DFT results

compound; symmetry; case; functional; remark; result; experiment
Li3PS4; I-42m; at 2.5 GPa; PBEsol; -; "lattice parameter along the a axis 5.458 Å; unit-cell parameter c 9.652 Å; density ρ 2.079 g/cm³; average distance from each atom to its closest neighbor 2.164 Å; d_min(P–first shell) 2.044 Å; longest P–X distance (X = first-shell neighbor) 2.044 Å"; -
ordered GaP0.5As0.5; P3m1; -; LDA; -; "density ρ 4.908 g/cm³; average distance from each atom to its closest neighbor 2.361 Å; lattice parameter along the a axis 3.887 Å; unit-cell parameter c 19.04 Å; mean distance between the gallium site and the 4 closest atoms 2.380 Å"; -
ferroelectric orthorhombic ZrO2; -; -; HSE06@PBE; -; calculated energy band gap 5.86 eV; ZrO2 (phase not stated): band gap = 5.8 eV (gate oxide)
Ga3B3N5As; P3m1; (0001) plane strained biaxially by +0.75%; r2SCAN+rVV10; -; lattice strain perpendicular to the (0001) planes 0.223 %; -
Cu2CoSnSe4; Fmm2; at 3 GPa; PET-OMat-S (machine-learned potential); -; volume 22.3 Å³ per atom; Cu2CoSnSe4 (I-42m) at ambient pressure: volume = 22.72 Å³/atom (diffraction)
MgNiTi2O6 (magnesium nickel titanium oxide); R3; -; r2SCAN; -; max. atomic spin moment ms 1.633 Bohr magnetons; -
ordered Ta0.5Nb0.5N; Pmma; uniaxial strain ∥ [010]: -1%; r2SCAN; -; "longest Ta–X distance (X = first-shell neighbor) 2.209 Å; mean strain normal to the load axis 0.257 %"; -
Fe4Ni; R-3m; -; MEAM (force field); -; volume 11.7 Å³ per atom; -
SnPtSSe3; P3m1; -; LDA; -; DOS within ~0.2 eV of EF 0.098 states/eV per atom; -
MoSeTe; -; free-standing 2D crystal, biaxial strain ε∥ = +1.5%; PBE; -; "strain energy per atom 4.981 meV/atom; average in-plane stress σ2D (+ tensile, − compressive) 1.646 N/m"; -
Mg2GeSiN4; Pc; +3% shear strain between [100] and [010]; HSEsol; -; calculated energy band gap 4.85 eV; -
SrHfO3 (strontium hafnium oxide); R3m; under 10 GPa pressure; PBEsol; doubtful; "average distance from each atom to its closest neighbor 2.181 Å; d_min(Sr–first shell) 2.841 Å; longest Sr–X distance (X = first-shell neighbor) 2.866 Å"; -